1. B₂TaNbO₈ in I4̄m2: LDA E_f -3.1 eV atom⁻¹
2. bismuth aluminum oxide BiAl₃O₆ in Cm: MACE-MPA-0+D3(BJ) (machine-learned potential) (remark: without LO-TO splitting) maximum zone-center phonon frequency (no LO-TO splitting) 788 cm-1
3. TiGeO₄ in F4̄3m: MACE-MPA-0 (machine-learned potential) (remark: without LO-TO splitting) maximum zone-center phonon frequency (no LO-TO splitting) 934 cm-1
4. hafnium niobium carbide Hf₄NbC₅ in I4/mmm: PBE N(E) within ~0.2 eV of E_F 0.208 states/eV per atom
5. Cs₂Pb₂Br₃I₃ in Pmmm: PET-OMat-S (machine-learned potential) softest optical mode frequency at q = 0 (negative if unstable) -32.82 cm-1
6. Hg₈S₇Se in P3m1: Stillinger-Weber (force field) (remark: without LO-TO splitting) maximum zone-center phonon frequency (no LO-TO splitting) 347 cm-1
7. cubic CsGeBr3 in Pm-3m: PBEsol+D3 (remark: doubtful: the gap is so narrow that the bands may be inverted) CBM effective mass 0.06 m₀
8. cubic barium zirconium oxide in Pm3̄m, -2% uniaxial deformation along [111]: LAK calculated energy gap 3.8 eV; vs expt.: unstrained BaZrO3 (Pm-3m): band gap = 5.02 eV (powder, diffuse reflectance)
9. gold nickel oxide AuNiO₂ in P4̄m2: PBEsol N(E) within ~0.2 eV of E_F 0.644 states/eV per atom
10. ZrGeSiO₆ in P2: PBEsol average of the 4 shortest interatomic distances from the Zr site 1.946 angstrom
11. Hf2Ta2TiSe10 in P3m1: RPBE (remark: doubtful: it includes the strain energy of another functional's geometry) E_f -1.0 eV atom⁻¹
12. 1T-hafnium(IV) selenide: GW (G0W0 from LDA) calculated energy gap 0.7 eV; vs expt.: band gap = 1.13 eV (n-type)
13. Fe₃CoNi₂ intermetallic in Pmmm, under 5 GPa pressure: PBE mean atomic volume 11 Å^3/atom
14. SnSiGe₂ in P4̄m2: r²SCAN+SOC (remark: doubtful) N(E) within ~0.2 eV of E_F 0.011 states/eV per atom
15. ScInAl2N4 in P4/mmm: PET-OMat-S+D3(BJ) (machine-learned potential) isotropic shear modulus μ (Hill approximation) 147.1 GPa, Hill Young's modulus E_H 357.4 GPa, C11 432.8 GPa, C12 59.71 GPa, C13 136.5 GPa, C33 347.6 GPa
16. cesium lithium zinc fluoride CsLiZnF₄ in P4/mmm, under 4 GPa pressure: mBJ hole effective mass (harmonic mean over directions) 1.868 m₀